DFT results

| compound | symmetry | measured | functional | remark | result |
|---|---|---|---|---|---|
| La2Zn2N3 | C2/m, #12 | - | r²SCAN | - | 11 component of the elastic stiffness tensor in Voigt notation 223 GPa; 12 component of the elastic stiffness tensor in Voigt notation 71.6 GPa; 13 component of the elastic stiffness tensor in Voigt notation 86.4 GPa; 22 component of the elastic stiffness tensor in Voigt notation 239 GPa; 23 component of the elastic stiffness tensor in Voigt notation 75.6 GPa; 33 component of the elastic stiffness tensor in Voigt notation 226 GPa |
| TlCaTeBr | R3m, #160 | - | r2SCAN+rVV10 | - | calculated smallest direct gap 2.76 eV; bandgap calculated with spin–orbit coupling (SOC) 2.00 eV |
| SrPdZn2 | Cmcm, #63 | - | r²SCAN | metallic, and in good metals electrons carry most of the heat | Pugh's ratio B/G 2.50; longitudinal elastic wave velocity (vl) 3.37 km/s; speed of sound (transverse waves) 1.72 km/s; average sound velocity 1.93 km/s; Debye characteristic temperature 206 K; glass limit of κ_lat 0.49 W/m-K |
| vanadium(V) oxyfluoride (VOF3) | Pm, #6 | VOF3 (P21/c): volume 13.02 Å³/atom (183 K, diffraction) | r2SCAN+rVV10 | - | volume 12.0 Å³/atom |
| SrAg5F8 | I-4m2 | - | r²SCAN | - | density 6.20 g/cc |
| AgAsS2 | R-3 | - | r²SCAN | - | average partial charge on silver by Bader partitioning 0.47 e; average partial charge on arsenic by Bader partitioning 0.82 e; average partial charge on sulfur by Bader partitioning -0.65 e |
| CrFe5 | Cmmm, #65 | - | r²SCAN | - | interband imaginary permittivity ε″ at 3 eV 18; interband imaginary permittivity ε″ at 5 eV 6.6 |
| Ti2CoPdCu2Al2 | P-4m2, #115 | - | r²SCAN | - | Vzz at the Al nucleus -0.28 ×10²¹ V/m²; η of the EFG at Al 0.18; Al quadrupolar coupling constant CQ (absolute value) 0.976 MHz; Al NQR frequency ν_NQR (highest line) 0.291 MHz |
| Mg5MnO6 | C2/m, #12 | - | HSE06 | - | largest unsigned sphere-projected magnetic moment among manganese sites 4.23 μB |
| CaIn2Sn2 | Cmcm, #63 | - | r²SCAN | - | DOS(EF) 0.54 per eV per atom |
| C14H18CdO12S2 | P-1, #2 | - | r2SCAN+rVV10 | - | rigidity modulus 9.5 GPa; modulus of elasticity in tension 25.3 GPa; ν 0.34; density 2.11 g/cc; K 19.5 GPa; universal anisotropic index 5.4 |
| YMg2Ga3 | P-3m1 | - | r²SCAN | - | unscreened plasma energy of the conduction electrons 6.57 eV; lowest principal unscreened plasma frequency 6.20 eV; lowest plasmon energy 13.21 eV; −Re(ε)/Im(ε) at a wavelength of 633 nm 0.38; solar absorptance at zero transmittance 28 %; fraction of daylight transmitted by a 10-nm-thick film 18 % |